[r²SCAN+D4] CdCu3O12Ti4 [#204]: atomic volume = 10 A^3/atom; vs measured: volume 10.09 Å³/atom (diffraction)
[HSE06 with spin-orbit coupling] AsBrHg3S4 [#186], geometry optimized with r2SCAN: calculated band gap = 2.4 eV; vs measured: optical gap 2.43 eV (taken as an indirect gap, at room temperature, from a Tauc plot of absorption, on a single crystal)
[B3LYP] FeGa3 [P42/mnm]: calculated minimum vertical gap between the valence and conduction bands = 1.91 eV
[PBE+U] WOCl4 (tungsten oxytetrachloride) [#79] (remark: without LO-TO splitting): ω_max(Γ) = 799 cm⁻¹
[HSE] aragonite-type strontium carbonate: atomic volume = 13 A^3/atom; vs measured: volume 12.84 Å³/atom (diffraction)
[HSE] cubic Laves phase Co2Sc: ΔH_f = -0.2 eV atom⁻¹; vs measured: formation enthalpy -97.49 kJ/mol (powder, direct synthesis calorimetry)
[vdW-DF-cx] AgBiP2S6 [P-1]: atomic volume = 21 A^3/atom; vs measured: volume 21.67 Å³/atom (293 K, diffraction)
[r²SCAN] B3Cd4LuO10 [#8]: length of lattice vector a = 7.920 Å, cell length b = 15.716 Å, cell parameter along the c axis = 3.444 Å, β = 99.70 °
[rev-vdW-DF2] KSbSe2 [#2]: ΔH_f = -0.7 eV atom⁻¹
[LDA] Ba2B10O17 [P-1]: length of lattice vector a = 6.647 Å, cell length b = 9.696 Å, cell parameter along the c axis = 9.977 Å, α = 76.46 °, β = 82.68 °, unit-cell parameter γ = 73.18 °
[QSGW] demicheleite-(Cl) (bismuth sulfochloride), geometry: r2SCAN-rVV10: calculated minimum vertical gap between the valence and conduction bands = 3.30 eV; vs measured: band gap 1.9 eV (powder)
[rev-vdW-DF2] KPb2Cl5 (potassium lead chloride) [#14] (remark: it relaxed far from the starting structure): elastic tensor component C33 = 38.3 GPa, elastic tensor component C44 = 12.8 GPa, elastic tensor component C66 = 16.1 GPa